| crystal | space group | system | theory | cell volume per atom [Å3/atom] | measured |
|---|---|---|---|---|---|
| Zn2As2O7 (zinc pyroarsenate) | #12 | under biaxial strain of +2.4% in the (010) plane | MACE-MPA-0 (machine-learned potential) | 12.8 | unstrained Zn2As2O7 (C2/c): volume 12.13 Å³/atom (240 K, diffraction) |
| AgCu2Al | R3m | - | optB88-vdW | 14.3 | - |
| C2Ge4Si5Sn | #8 | - | GGA-PBE | 18.7 | - |
| Mo2NbS8W | #25 | -2% uniaxial strain parallel to [100] | PBE+D3(BJ) | 17.3 | - |
| K2Te | Fm-3m | -1% biaxial strain in the (110) plane | GGA-PBE | 46.1 | unstrained K2Te (Fm-3m): volume 46.50 Å³/atom (diffraction) |
| MgO4Zn3 | #156 | under biaxial strain of +0.5% in the (11-20) plane | rigid-ion Morse (force field) | 11.8 | - |
| Ni2InSb | Immm | at 6 GPa | RPBE | 15.9 | - |
| Bi2La | #65 | - | GGA-PBEsol | 30.9 | - |
| CuMnSb | #119 | +1% uniaxial strain parallel to [001] | PET-OMat-S (machine-learned potential) | 19.0 | - |
| Si4Ta5TiZr2 | #35 | -1% uniaxial strain parallel to [010] | PET-MAD-S 1.6 (machine-learned potential) | 16.6 | - |
| L12 AuNi3 | - | - | EAM (force field) | 12.4 | - |
| PbSe2Zn | #166 | under biaxial strain of -1.2% in the (0001) plane | revPBE+D3(BJ) | 22.7 | - |
| C7GeSi8 | #6 | - | PET-OMAD-S (machine-learned potential) | 11.4 | - |
| Sn5S2Se2Te | Imm2 | -0.75% biaxial strain in the (010) plane | GGA-PBEsol | 25.9 | - |
| C2Ta3 | #194 | - | MACE-MPA-0 (machine-learned potential) | 13.2 | - |
| PdSi3Ti2V2 | #6 | - | MACE-MPA-0 (machine-learned potential) | 14.6 | - |